Calculated properties

SrCd2F6 (P-3m1), in the SrCa2F6 lattice / SevenNet-l3i5 (machine-learned potential) / elastic modulus C44: 35.63 GPa / Hill-averaged Poisson ratio: 0.357 / vL (polycrystal): 4.690 km/s / transverse sound velocity vt of the polycrystalline aggregate: 2.211 km/s / Debye characteristic temperature from elastic data: 301.0 K
Mo / AM05 / elastic modulus C44: 110.1 GPa / Hill-averaged Poisson ratio: 0.303 / vL (polycrystal): 6.623 km/s / transverse sound velocity vt of the polycrystalline aggregate: 3.521 km/s / Debye characteristic temperature from elastic data: 471.1 K; vs measured: C44 109 GPa (bcc, single crystal), Poisson's ratio 0.293 (fiber), longitudinal speed of sound 6.29 km/s (293 K), transverse speed of sound 3.35 km/s (polycrystal, 295 K), Debye temperature 450 K (low-temperature value)
CdZn6Se2Te5 (R3m) / MACE-MPA-0 (machine-learned potential) / elastic modulus C44: 16.34 GPa / Hill-averaged Poisson ratio: 0.313 / vL (polycrystal): 3.641 km/s / transverse sound velocity vt of the polycrystalline aggregate: 1.899 km/s / Debye characteristic temperature from elastic data: 206.0 K
wurtzite LiF (P6_3mc) / PET-OMAD-S (machine-learned potential) / elastic modulus C44: 23.53 GPa / Hill-averaged Poisson ratio: 0.330 / vL (polycrystal): 6.154 km/s / transverse sound velocity vt of the polycrystalline aggregate: 3.103 km/s / Debye characteristic temperature from elastic data: 481.3 K; vs measured: LiF (Fm-3m): Poisson's ratio 0.225, transverse speed of sound 4.29 km/s (298 K), Debye temperature 730 K; LiF (rock salt, Fm-3m): longitudinal speed of sound 7.144 km/s (295 K, adiabatic, Hill average from single-crystal constants, ultrasonic pulse)
ScInAl2O6 (P-3m1) / SevenNet-0 (machine-learned potential) / elastic modulus C44: 111.6 GPa
YAlN2 (R-3m) / PET-MAD-S 1.6+D3(BJ) (machine-learned potential) / elastic modulus C44: 121.8 GPa
Hf5Al2C3 (R-3m) / SevenNet-0 (machine-learned potential) / elastic modulus C44: 60.30 GPa
Na2NbBiO6 (R-3) / MACE-MPA-0 (machine-learned potential) / elastic modulus C44: 34.12 GPa / Hill-averaged Poisson ratio: 0.317 / vL (polycrystal): 5.708 km/s / transverse sound velocity vt of the polycrystalline aggregate: 2.957 km/s / Debye characteristic temperature from elastic data: 418.2 K
fcc Ti / GGA-PBE / elastic modulus C44: 58.74 GPa / Hill-averaged Poisson ratio: 0.345 / vL (polycrystal): 5.840 km/s / transverse sound velocity vt of the polycrystalline aggregate: 2.839 km/s / Debye characteristic temperature from elastic data: 367.2 K; vs measured: Ti (P63/mmc): Poisson's ratio 0.34 (>99% purity), longitudinal speed of sound 5.99 km/s (298 K), transverse speed of sound 3.1 km/s (iodide titanium crystal bar); Ti (phase not stated): Debye temperature 420 K (calorimetric, from low-temperature heat capacity)
SrCa6Pb (P4/mmm) / SevenNet-0 (machine-learned potential) / elastic modulus C44: 8.24 GPa
NaCuBr2 (P4/mmm) / PET-MAD-S 1.6 (machine-learned potential) / elastic modulus C44: 12.05 GPa
KLaZr2O6 (P4/mmm) / SevenNet-0+D3(BJ) (machine-learned potential) / elastic modulus C44: 62.18 GPa / Hill-averaged Poisson ratio: 0.293 / vL (polycrystal): 7.133 km/s / transverse sound velocity vt of the polycrystalline aggregate: 3.861 km/s / Debye characteristic temperature from elastic data: 527.8 K
GaAlAsSb (R3m) / PET-OMAD-S+D3(BJ) (machine-learned potential) / elastic modulus C44: 28.16 GPa / Hill-averaged Poisson ratio: 0.281 / theoretical Vickers hardness (Hv, empirical model): 4.826 GPa / vL (polycrystal): 4.620 km/s / transverse sound velocity vt of the polycrystalline aggregate: 2.550 km/s / Debye characteristic temperature from elastic data: 290.2 K
MnCo7 (P4/mmm) / PET-OMat-S (machine-learned potential) / elastic modulus C44: 119.0 GPa
Ca4Ga2Mn2O11 (P4/mmm) / PET-OMat-S (machine-learned potential) (remark: not the ground state) / elastic modulus C44: 54.41 GPa
Sr2HfPbO6 (Fm-3m) / GGA-PBE / elastic modulus C44: 54.50 GPa / Hill-averaged Poisson ratio: 0.285 / vL (polycrystal): 5.542 km/s / transverse sound velocity vt of the polycrystalline aggregate: 3.038 km/s / Debye characteristic temperature from elastic data: 409.6 K
Cu6TaNbTe8 (P-42m) / PET-MAD-S 1.6 (machine-learned potential) / elastic modulus C44: 17.59 GPa
BaLaAlO4 (I4mm) / SevenNet-l3i5 (machine-learned potential) (remark: doubtful: it relaxed to a cell whose proportions differ from the given one's by over 8%) / elastic modulus C44: 69.24 GPa / Hill-averaged Poisson ratio: 0.265 / vL (polycrystal): 5.643 km/s / transverse sound velocity vt of the polycrystalline aggregate: 3.190 km/s / Debye characteristic temperature from elastic data: 435.7 K
ScLaBiAlO6 (R3) / SevenNet-l3i5 (machine-learned potential) / elastic modulus C44: 43.42 GPa / Hill-averaged Poisson ratio: 0.352 / vL (polycrystal): 5.580 km/s / transverse sound velocity vt of the polycrystalline aggregate: 2.665 km/s / Debye characteristic temperature from elastic data: 374.3 K
ZrSiSe (P4/nmm) / GGA-PBE (remark: doubtful) / elastic modulus C44: 78.69 GPa / Hill-averaged Poisson ratio: 0.243 / vL (polycrystal): 5.580 km/s / transverse sound velocity vt of the polycrystalline aggregate: 3.251 km/s / Debye characteristic temperature from elastic data: 404.8 K
Al2NP (P3m1) / MACE-MPA-0 (machine-learned potential) / elastic modulus C44: 53.89 GPa / Hill-averaged Poisson ratio: 0.300 / theoretical Vickers hardness (Hv, empirical model): 8.209 GPa / vL (polycrystal): 8.395 km/s / transverse sound velocity vt of the polycrystalline aggregate: 4.485 km/s / Debye characteristic temperature from elastic data: 602.2 K
Hf6AlSiC4 (P-6m2) / PET-MAD-S 1.6 (machine-learned potential) / elastic modulus C44: 129.9 GPa
Sn2Pb2Se3Te (P4/mmm) / DFT-LDA / elastic modulus C44: 19.04 GPa / Hill-averaged Poisson ratio: 0.250 / vL (polycrystal): 3.622 km/s / transverse sound velocity vt of the polycrystalline aggregate: 2.090 km/s / Debye characteristic temperature from elastic data: 228.2 K
GeSSe (P3m1) / PBE+D3(BJ) / elastic modulus C44: 10.99 GPa / Hill-averaged Poisson ratio: 0.262